Simulation summary

tetragonal HfTi$_{2}$In (P4/mmm)
functional: LDA
calculated band gap: 0.0 eV

tetragonal Cs$_{2}$ZnCl$_{2}$Br$_{2}$ (I4/mmm)
functional: r2SCAN-L
calculated band gap: 3.1 eV

monoclinic Mg$_{4}$BiPN$_{6}$ (Cm)
functional: r²SCAN
electron band mass: 0.38 mₑ

wurtzite zinc sulfide, +2.25% [1-100]/[0001] shear strain
functional: Stillinger-Weber (force field)
remark: without LO-TO splitting
highest Γ-point phonon frequency: 474 cm-1
experiment: unstrained ZnS (F-43m): highest zone-centre phonon = 278 cm⁻¹ (at 16 K, by Raman scattering)

Ti6In2N (Fm-3m)
functional: r2SCAN-L
electronic DOS in a window of about ±0.2 eV centered on the Fermi energy: 1.451 states/eV per atom

tetragonal LiCa$_{2}$PSe (P4/mmm), (001) in-plane biaxial strain of -3%
functional: LDA
strain energy: 21.15 meV/atom
mean in-plane stress σ$_{∥}$ (positive = tensile): -4.934 GPa

trigonal HfMoS$_{2}$Te$_{2}$ (P3m1)
functional: rVV10
remark: without LO-TO splitting
highest Γ-point phonon frequency: 356 cm-1

rhombohedral Mg$_{3}$Cu$_{3}$Ge (R-3m)
functional: optB86b-vdW
cell volume per atom: 17 Å^3/atom

MnBeGeSiAs4 (I-4)
functional: r²SCAN
cell volume per atom: 21 Å^3/atom

half-Heusler ScPdSb
functional: HSE06
cell volume per atom: 21 Å^3/atom

orthorhombic Pb$_{4}$SnS$_{3}$Te$_{2}$ (Imm2)
functional: PBEsol
cell volume per atom: 28 Å^3/atom

orthorhombic Ba$_{3}$CaS$_{4}$ (Cmmm)
functional: mBEEF
remark: doubtful
electron band mass: 0.49 mₑ

HgCN2 (P21/c)
functional: rVV10
calculated minimum direct band gap: 1.787 eV

tetragonal MgCoGe (P4/nmm), (001) in-plane biaxial strain of -0.75%
functional: PET-OMAD-S (machine-learned potential)
remark: without LO-TO splitting
highest Γ-point phonon frequency: 300 cm-1

ScPt2Zn (I4/mmm)
functional: SCAN+rVV10
electronic DOS in a window of about ±0.2 eV centered on the Fermi energy: 0.270 states/eV per atom
Fermi velocity averaged over the Fermi surface: 8.140 10⁵ m/s

MgZrMn4 (F-43m)
functional: HSE06
electronic DOS in a window of about ±0.2 eV centered on the Fermi energy: 0.580 states/eV per atom

tetragonal Mg$_{4}$HfAg (P4/mmm)
functional: TM
electronic DOS in a window of about ±0.2 eV centered on the Fermi energy: 0.558 states/eV per atom

monoclinic Sn$_{2}$PbS$_{2}$I$_{2}$ (C2/m)
functional: HISS
remark: doubtful
electron band mass: 0.36 mₑ

monoclinic TaB$_{3}$ (C2/m)
functional: r²SCAN
cell volume per atom: 10 Å^3/atom

monoclinic Li$_{2}$YScSe$_{2}$S$_{2}$ (P2/m)
functional: PBEsol
bulk elastic modulus: 51 GPa

tetragonal NiAu$_{3}$ (P4/mmm)
functional: PBEsol
remark: doubtful
Fermi velocity averaged over the Fermi surface: 4.271 10⁵ m/s

tetragonal K$_{2}$BaTa$_{2}$O$_{7}$ (I4/mmm), pressure: 4 GPa
functional: HSE06
cell length a: 3.977 Å
length of lattice vector c: 21.59 Å
density: 6.704 g/cm^3
mean nearest-neighbour distance: 2.126 Å
shortest O nearest-neighbour distance: 1.831 Å
longest O bond length in the first coordination shell: 2.153 Å

cubic MgHf$_{3}$P$_{4}$ (Pm-3m)
functional: PBEsol
remark: without LO-TO splitting
highest Γ-point phonon frequency: 342 cm-1

Cd3ZnSe4 (R3m)
functional: PBEsol
remark: without LO-TO splitting
highest Γ-point phonon frequency: 221 cm-1

M'-type lutetium tantalate, (100) in-plane biaxial strain of +2.4%
functional: PBEsol
lowest ω$_{opt}$(Γ) (< 0 if imaginary): 68.60 cm-1
relative permittivity ε$_{r}$ (electronic contribution, averaged over directions): 4.753
directionally averaged long-wavelength refractive index: 2.180
experiment: unstrained LuTaO4 (M'-type fergusonite, P2/a, P2/c): electronic permittivity = 4.18 (ceramic, 300 K, infrared reflectivity fit)

monoclinic CaRu$_{2}$S$_{2}$O$_{4}$ (C2)
functional: PBEsol
remark: doubtful: the cell and its end members may not have kept one structure
enthalpy of mixing ΔH$_{mix}$ from the P-31m end members CaRu$_{2}$O$_{6}$ and CaRu$_{2}$S$_{6}$: 103.8 meV/atom

FeSi-type ruthenium monosilicide (P2$_{1}$3)
functional: r²SCAN
cell volume per atom: 13 Å^3/atom

monoclinic HfTeS$_{4}$ (C2/m)
functional: HSE06+D3
calculated band gap: 1.6 eV

tetragonal Ti$_{2}$MoRu (P4/mmm)
functional: SevenNet-0 (machine-learned potential)
lowest ω$_{opt}$(Γ) (< 0 if imaginary): 83.06 cm-1

tetragonal LaCu$_{2}$Ge$_{2}$ (I4/mmm)
functional: HISS
cell volume per atom: 18 Å^3/atom

tetragonal Cd$_{2}$OTe (I-42d), (001) in-plane biaxial strain of -1.5%
functional: LDA
electronic DOS in a window of about ±0.2 eV centered on the Fermi energy: 0.125 states/eV per atom

rhombohedral CsTlO$_{2}$ (R3m)
functional: r²SCAN
directionally averaged hole effective mass (harmonic mean): 1.705 mₑ